| Crystal | Symmetry | Functional | Result | lab value |
|---|---|---|---|---|
| YbMnO3 (ytterbium manganite) | Pnma | HSE06 | theoretical smallest valence-to-conduction band separation at the same k-point 2.29 eV; crystal density 8.26 g cm⁻³; energy above the convex hull of competing phases 51 meV/atom | YbMnO3 (P63cm): optical gap 1.35 eV (powder, absorption edge) |
| zincblende magnesium telluride | - | HSE06 | theoretical smallest valence-to-conduction band separation at the same k-point 3.33 eV | band gap 3.5 eV (quoted in the Experimental column of Table 1) |
| ZrNF (zirconium nitride fluoride) | P21/c | HSE06 | theoretical smallest valence-to-conduction band separation at the same k-point 3.75 eV; theoretical fundamental gap including spin–orbit effects 3.29 eV | - |
| VMg2O3 | P-3m1 | r²SCAN+U | theoretical smallest valence-to-conduction band separation at the same k-point 2.69 eV | - |